DFT results

Task: estimate the PET-MAD-S 1.6 (machine-learned potential) result for trigonal Cd3Zn3SeTe5 (P3m1) (remark: without LO-TO splitting).
Answer: highest Γ-point phonon frequency 217 1/cm

Experiment gives unstrained Ba3V2O8 (R-3m) a band gap of 3.8 eV (powder, diffuse reflectance).
Q: What does PBEsol give for palmierite-type Ba3V2O8 (ε_biax = -1.5% in the (0001) plane)?
A: The calculated direct band gap is 3.969 eV.

Q: What does PBEsol give for triclinic LuAsSSe3 (P1)?
A: The formation energy from the elements is -0.6 eV per atom.

Q: What does r2SCAN give for cubic NbRuCuAl (F-43m)?
A: The elastic constant C44 is 84.68 GPa, the Poisson's ratio from the Hill-averaged bulk and shear moduli is 0.387, the polycrystalline longitudinal elastic wave velocity vl is 5.710 km s⁻¹, the transverse acoustic velocity vT in polycrystalline form is 2.449 km s⁻¹ and the Debye temperature ΘD from the average sound velocity is 338.5 K.

Q: What does r2SCAN give for rhombohedral Mg3CdSTe3 (R3m) (remark: doubtful)?
A: The hole effective mass (harmonic mean over directions) is 0.438 m0.

Task: estimate the HSE06 result for SrZn2GeSi (I4mm).
Answer: density of states within about 0.2 eV of the Fermi energy 0.145 states/eV per atom

Task: estimate the PBEsol result for tetragonal TiVPd8 (P4/m) (remark: doubtful: two programs disagree under PBEsol).
Answer: maximum site-projected spin moment 0.144 μB

In the lab, LaPt (Cmcm) shows a formation enthalpy of -199 kJ/mol (298 K, high temperature calorimetry).
Task: estimate the r2SCAN result for orthorhombic LaPt (Cmcm).
Answer: formation energy from the elements -1.3 eV per atom

Experimentally, unstrained MnO (manganosite, Fm-3m) has a band gap of 3.6 eV.
Task: estimate the r2SCAN0 result for orthorhombic MnO (Cmc21) (-3% biaxial strain parallel to (001), zero out-of-plane strain).
Answer: calculated electronic band gap 3.0 eV

Task: estimate the HSE06 result for tetragonal AgMn2GaTe4 (I-42m) (remark: without LO-TO splitting).
Answer: highest Γ-point phonon frequency 201 1/cm

Q: What does LDA give for monoclinic Nb3VSe10 (Pm)?
A: The density of states within about 0.4 eV of the Fermi energy is 0.273 states/eV per atom.

Q: What does GFN1-xTB (tight binding) give for tetragonal SnC5Si2 (I-4)?
A: The electron band mass is 0.96 m0.

In experiments on CeCuGe (P63/mmc), the saturation moment per atom is 0.4 μB (powder, 4.2 K, magnetization to 35 T extrapolated to zero field).
Q: What does AM05+SOC give for hexagonal CeCuGe (P63/mmc)?
A: The net magnetization is 0.3 μ_B/atom.

Q: What does HSE06 give for trigonal Co2ZnGe2 (P-3m1)?
A: The lowest q = 0 optical phonon frequency ν_opt (minus sign if imaginary) is 140.5 1/cm.

Task: estimate the rVV10 result for Al4Si4TeS3 (Pm).
Answer: hole effective mass (harmonic mean over directions) 0.456 m0, G_VRH 21.25 GPa, E_VRH 53.73 GPa, max. Γ phonon freq. (computed cell) 488.8 1/cm, E_mix (ref. AlSiTe and AlSiS, both R-3m) 11.24 meV per atom and Poisson's ratio from the Hill-averaged bulk and shear moduli 0.265

Q: What does PBEsol give for trigonal Ba2SeH2 (P-3m1)?
A: The hole effective mass (harmonic mean over directions) is 0.633 m0, the G_VRH is 18.86 GPa, the E_VRH is 47.76 GPa, the elastic constant C11 is 56.80 GPa and the elastic constant C12 is 19.18 GPa.

Task: estimate the PBEsol result for AgTlS (Pnma) (remark: without LO-TO splitting).
Answer: highest Γ-point phonon frequency 277 1/cm

Task: estimate the mBJ result for HgMg3S2Se2 (Pmm2).
Answer: calculated electronic band gap 2.3 eV

Task: estimate the PET-OMat-S (machine-learned potential) result for tetragonal ScZrRuCo (P4mm) (ε_biax = -2.4% in the (100) plane).
Answer: lowest q = 0 optical phonon frequency ν_opt (minus sign if imaginary) 119.8 1/cm

Task: estimate the rVV10 result for InSeI (C2/m) (remark: doubtful: it relaxed to a cell whose proportions differ from the given one's by over 8%).
Answer: hole effective mass (harmonic mean over directions) 0.353 m0, G_VRH 7.94 GPa, E_VRH 20.96 GPa and Poisson's ratio from the Hill-averaged bulk and shear moduli 0.321

Task: estimate the SevenNet-0 (machine-learned potential) result for monoclinic KMgCuS2 (P2/c).
Answer: bulk modulus K 23 GPa

Task: estimate the rev-vdW-DF2 result for Sn3Ge8Pb (P3m1) (-2.25% biaxial strain in the (11-20) plane).
Answer: calculated electronic band gap 0.0 eV

Q: What does PBEsol give for InGa2AlSb4 (P3m1)?
A: The lowest q = 0 optical phonon frequency ν_opt (minus sign if imaginary) is 29.73 1/cm, the mean κ_lat (T = 300 K) is 11.60 W/(m K), the lattice thermal conductivity κ⊥ (normal to c) at 300 K is 12.95 W/(m K) and the average κL at 300 K (isotopically pure) is 11.73 W/(m K).

Task: estimate the SevenNet-0+D3(BJ) (machine-learned potential) result for trigonal Pb3Zr2SnO9 (P3m1) (remark: without LO-TO splitting).
Answer: highest Γ-point phonon frequency 770 1/cm

Task: estimate the HSE06 result for monoclinic AlGa3GeAs2Se (Cm).
Answer: max. Γ phonon freq. (computed cell) 375.9 1/cm and E_mix (ref. Ga4GeAs2Se and Al4GeAs2Se, both I-42m) 0.287 meV per atom

Task: estimate the r2SCAN result for monoclinic InAl3P2Sb2 (Cm).
Answer: hole effective mass (harmonic mean over directions) 0.294 m0 and max. Γ phonon freq. (computed cell) 390.1 1/cm

Task: estimate the PET-MAD-S 1.6 (machine-learned potential) result for monoclinic NaLiHg2I6 (Cm).
Answer: mean atomic volume 38 Å^3/atom

Measurements on Ga2O3 (C2/m) find a volume of 10.44 Å³/atom (273 K, diffraction).
Q: What does HSE06 give for α-Ga2O3?
A: The mean atomic volume is 10 Å^3/atom.

Q: What does r2SCAN give for δ-WN (P-6m2) (+3.6% [1-100]/[11-20] shear strain)?
A: The lowest q = 0 optical phonon frequency ν_opt (minus sign if imaginary) is 450.1 1/cm.

Task: estimate the PBEsol result for tetragonal AgCd2InS4 (I-42m) (ε_biax = -3% in the (001) plane).
Answer: lowest q = 0 optical phonon frequency ν_opt (minus sign if imaginary) 40.67 1/cm

Task: estimate the HSE06 result for tetragonal Y3Cd2Ag (P4/mmm).
Answer: mean atomic volume 26 Å^3/atom

Q: What does r2SCAN give for tetragonal TaPt2Ni (I4/mmm)?
A: The cell length a is 3.853 Å, the c is 7.799 Å, the density ρ is 18.06 g/cm3 and the average nearest-neighbor distance ⟨dNN⟩ is 2.725 Å.